1. Hf5PtZn4 [P4/mmm]: DFT-PBEsol (remark: without LO-TO splitting) top zone-centre optical mode 173 cm⁻¹
2. Ti4SiC2As [P-6m2]: DFT-PBEsol (remark: without LO-TO splitting) top zone-centre optical mode 628 cm⁻¹
3. Pb4CdS5 [Immm]: DFT-PBEsol (remark: without LO-TO splitting) top zone-centre optical mode 248 cm⁻¹
4. SrMnPdAs2 [I-4m2]: MACE-MPA-0 (machine-learned potential) (remark: doubtful: it relaxed to a cell whose proportions differ from the given one's by over 8%; without LO-TO splitting) top zone-centre optical mode 172 cm⁻¹
5. potassium azide [R-3m]: PET-OMat-S (machine-learned potential) (remark: without LO-TO splitting) top zone-centre optical mode 2164 cm⁻¹; vs measured: KN3 (I4/mcm): highest zone-centre phonon = 2002 cm⁻¹ (infrared)
6. BaZrNb2O8 [P-3m1]: MACE-MPA-0 (machine-learned potential) (remark: without LO-TO splitting) top zone-centre optical mode 885 cm⁻¹
7. Ti2NbAl3 [P-3m1]: DFT-PBEsol (remark: without LO-TO splitting) top zone-centre optical mode 345 cm⁻¹
8. Ti3TaRu2 [P4/mmm]: SevenNet-l3i5 (machine-learned potential) (remark: without LO-TO splitting) top zone-centre optical mode 303 cm⁻¹
9. Au2CuSn3 [P6322]: DFT-PBEsol (remark: without LO-TO splitting) top zone-centre optical mode 201 cm⁻¹
10. InCu3Au4Sn4 [C2/m]: PET-OMat-S (machine-learned potential) (remark: without LO-TO splitting) top zone-centre optical mode 174 cm⁻¹
11. FeIr5 [Cm]: DFT-PBEsol (remark: without LO-TO splitting) top zone-centre optical mode 236 cm⁻¹
12. CoPt2Ni [I4/mmm]: EAM (force field) (remark: without LO-TO splitting) top zone-centre optical mode 245 cm⁻¹